- CaFe2Si2 (I4/mmm), -3% uniaxial strain along [001], other dimensions held: r2SCAN magnetic moment 0.79 μB per atom
- NbI5 (P-1, #2): r²SCAN+D3(BJ) longest distance from Nb to its first shell of neighbours 2.950 Å
- SrP (P63/mmc, #194), started as NiAs type: WC volume 28.7 Å³ per atom; vs measured: SrP (P-62m): volume 28.14 Å³/atom (diffraction)
- Ni3Ir3Ge2Si2 (Cm, #8): r2SCAN formation energy -0.29 eV per atom